Simulation summary

Formula, Symmetry, System, experiment, Functional, Remark, Result
Li₂CeN₂, No. 164, -, -, DFT-r2SCAN, -, formation energy -1.18 eV per atom
Ge₃Si₃C₄, No. 160, -, -, MS-PBEl, doubtful: it includes the strain energy of another functional's geometry, formation energy 0.63 eV per atom
MgPo, F-43m, -, -, r²SCAN+SOC, -, volume 37.0 Å³ per atom
CuGeO3, P21/c, +1.5% biaxial strain in the (001) plane, unstrained CuGeO3 (Pmma): volume 11.95 Å³/atom (diffraction), DFT-r2SCAN, -, volume 10.5 Å³ per atom
YMnCuP₂, No. 119, -, -, DFT-PBEsol, not the ground state, volume 14.3 Å³ per atom
niobium carbide (NbC), No. 187, uniaxially strained by -1.6% along [0001], -, DFT-HSE06, -, density of states within about 0.2 eV of the Fermi level 0.585 states/eV per atom
Ti2AlC MAX phase, P63/mmc, -2% uniaxial strain along [0001], -, DFT (LDA), -, density of states within about 0.2 eV of the Fermi level 0.335 states/eV per atom
TaSn₃S₂Se₆, No. 156, at 3 GPa, -, vdW-DF2, -, density of states within about 0.4 eV of the Fermi level 0.211 states/eV per atom
C₃₂H₃₀O₈S₂, No. 2, at 1.5 GPa, -, M05-2X, -, theoretical smallest direct gap 3.291 eV
Na₂AgCl, No. 63, -, -, SevenNet-0 (machine-learned potential), -, lowest optical phonon at the zone centre (negative if imaginary) 36.11 cm⁻¹
Na2AgTlF6, R3, at 7.5 GPa, -, PET-OMat-S (machine-learned potential), -, volume 13.6 Å³ per atom
Co7Ni2Cu, P3m1, "-3.6% uniaxial strain along [0001], other dimensions held", -, DFT-r2SCAN, -, magnetic moment 1.37 μB per atom
SrMg5Bi4, P-3m1, -, -, SevenNet-l3i5 (machine-learned potential), -, formation energy -0.37 eV per atom
Hf3Zr2TaN6, P3m1, -, -, SOGGA11, -, volume 11.5 Å³ per atom
Al₆N₂P₃As, No. 156, -, -, DFT-PBEsol, -, bulk modulus 99 GPa
Ni₅In₂, No. 66, under biaxial strain of -3% in the (001) plane, -, PET-OMat-S (machine-learned potential), -, "energy relative to the unstrained cell 16.91 meV/atom; mean in-plane stress, positive in tension -6.574 GPa"